## MgSc₂HfN₄ [P2/m, no. 10], uniaxially strained by +2% along [100]
HSE06 results
computed direct band gap: 0.693 eV

## Ir₃P₃I₅Cl [P31m, no. 157]
r2SCAN+D3(BJ) results
remark: doubtful: the gap is so narrow that the bands may be inverted
hole effective mass (harmonic mean over directions): 0.493 m0

## BaZnBO3F [P-6], +1% biaxial strain in the (11-20) plane
PBEsol results
static relative permittivity: 11.5

## ZrS (zirconium monosulfide) [P4/nmm, no. 129]
mBEEF results
remark: doubtful
⟨vF⟩: 4.877 10⁵ m/s

## SrNa2SiSSe3 [Cm]
MACE-MPA-0 (machine-learned potential) results
isotropic shear modulus μ (Hill approximation): 13.16 GPa
Young's modulus E in the Hill approximation: 33.95 GPa
Poisson's ratio (Voigt–Reuss–Hill average): 0.290
polycrystalline longitudinal elastic wave velocity vl: 3.517 km s⁻¹
S-wave velocity of the polycrystalline material: 1.913 km s⁻¹
θD from the mean sound velocity: 217.7 K

## BaCa₂PAs [P4mm, no. 99]
r²SCAN results
lowest zone-center optical phonon frequency (negative if imaginary): 35.85 cm^-1

## GaNbO₄ (gallium niobate) [F-43m, no. 216], using the AlNbO₄ cell parameters
WC results
computed bandgap: 5.34 eV

## MgGeP₂ (magnesium germanium phosphide) [I-42d, no. 122], -1% isotropic strain within the (100) plane
PBEsol results
remark: without LO-TO splitting
ω_max(Γ): 385 cm^-1

## KZrPO₅ [C2/c, no. 15]
PBEsol results
V/N: 13.7 Å^3/atom

## ScZrIn [I4mm, no. 107]
MACE-MPA-0 (machine-learned potential) results
remark: doubtful: it relaxed to a cell whose proportions differ from the given one's by over 8%; without LO-TO splitting
ω_max(Γ): 180 cm^-1

## geikielite (magnesium titanate) [R-3, no. 148], (11-20) biaxial strain, ε∥ = +3%, ε⊥ = 0
r²SCAN results
elastic strain energy: 21.55 meV/atom
average in-plane stress (tensile positive): 10.48 GPa

## CuBiW₂O₈ [P1, no. 1], (001) biaxial strain, ε∥ = +1%, ε⊥ = 0
HSE06 results
computed bandgap: 2.36 eV
measured: unstrained CuBiW2O8 (P1): band gap 1.8 eV (powder, UV-visible absorption)

## Ba₂SrH₃O₃Br₃ [R3, no. 146], uniaxially strained by +2% along [11-20]
r²SCAN results
V/N: 21.3 Å^3/atom

## TaP (tantalum phosphide) [I4₁md, no. 109]
vdW-DF2 results
remark: without LO-TO splitting
ω_max(Γ): 381 cm^-1
measured: highest zone-centre phonon 411 cm⁻¹ (single crystal, Raman at room temperature)

## Co₄CuAgAl₂ [Cmmm, no. 65]
PBEsol+DMFT results
largest paramagnetic-state d-shell local moment at long times: 0.900 μB
maximum equal-time d-shell moment: 1.575 μB
quasi-particle mass in units of the bare band mass: 2.857

## CaRuSn [P4/nmm, no. 129]
PET-OMat-S (machine-learned potential) results
V/N: 24.2 Å^3/atom